formula & space group & case & functional & volume per atom [A^3/atom] & lab value \\
\hline
TaAu2 & P4/nmm & - & DFT (r2SCAN) & 17.6 & - \\
Fe23O32 & C2/m & - & r2SCAN+U & 10.8 & - \\
AuCuGe & I4̄m2, tetragonal & - & DFT (r2SCAN) & 17.5 & - \\
MgSO₃·5H₂O & P1, triclinic & - & r2SCANh & 8.3 & - \\
Sb₃ScTe₆ & P1̄, triclinic & - & r2SCAN+rVV10 & 32.5 & - \\
CCrMnTi & P4/mmm, tetragonal & - & DFT-PBEsol & 10.8 & - \\
Ir2MnGa & R-3m & - & DFT (r2SCAN) & 14.1 & - \\
Al₂La₂O₉SiSr & I4/mmm, tetragonal & - & hybrid DFT (HSE06) & 10.5 & - \\
CGa₃ & C2, monoclinic & - & DFT (r2SCAN) & 15.7 & - \\
CoO₆Ta₂ & Pbcn, orthorhombic & - & r2SCAN+U & 11.4 & CoO6Ta2 (P42/mnm): volume = 11.43 Å³/atom (diffraction) \\
NZn₂ & R3̄m, rhombohedral & - & DFT (r2SCAN) & 14.3 & - \\
InSb₄ScSr₃ & Pmn2₁, orthorhombic & - & hybrid DFT (HSE06) & 34.8 & - \\
GaO₈V₃ & Cm, monoclinic & - & r2SCAN+U & 11.4 & - \\
FeInMg₃N₄ & P2₁/c, monoclinic & - & DFT (r2SCAN) & 12.1 & - \\
Ti4C & Cmmm & - & DFT (r2SCAN) & 15.1 & - \\
B₆Be₄H₂₇Li & P4̄, tetragonal & - & DFT (r2SCAN) & 9.1 & - \\
Al₅PSb₄ & I4̄, tetragonal & - & r2SCAN+rVV10 & 27.1 & - \\
AlCaCo₂Si₂ & Cmmm, orthorhombic & - & DFT (r2SCAN) & 14.6 & - \\
AlGaO₃ & Pna2₁, orthorhombic & - & DFT (r2SCAN) & 9.6 & - \\
GdO₃Ru & Pnma, orthorhombic & - & DFT (r2SCAN) & 11.7 & - \\
As₄Ca₄Hf & P3̄, trigonal & - & DFT (r2SCAN) & 27.5 & - \\
Co₂Pd₃ & R3̄m, rhombohedral & - & DFT (r2SCAN) & 13.5 & - \\
NiRh₂Sb₃ & Pnma, orthorhombic & - & r2SCAN+rVV10 & 18.3 & - \\
Bi₂GaGe & R3̄m, rhombohedral & - & r2SCAN+rVV10 & 30.4 & - \\
B₂C₃Hf₂Ta₂ & P3̄m1, trigonal & - & DFT (r2SCAN) & 11.0 & - \\
La₂Pd₂S₅ & C2/m, monoclinic & - & r2SCAN+rVV10 & 22.6 & - \\
GeS₁₆Ta₄W₄ & C2/m, monoclinic & no spin & r2SCAN+rVV10 & 18.9 & - \\
O₅Sr₃Zr & C2/m, monoclinic & - & DFT (r2SCAN) & 16.1 & - \\
BeF₂ & I4̄2d, tetragonal & - & DFT (r2SCAN) & 12.5 & BeF2 (P6222): volume = 12.43 Å³/atom (diffraction) \\
CsS₂Ti & I4̄m2, tetragonal & - & hybrid DFT (HSE06) & 28.5 & - \\
F₃Li₆Mn₂O₅ & Cc, monoclinic & - & hybrid DFT (HSE06) & 8.4 & - \\
Al₃O₈V₂ & P2₁, monoclinic & - & hybrid DFT (HSE06) & 9.1 & - \\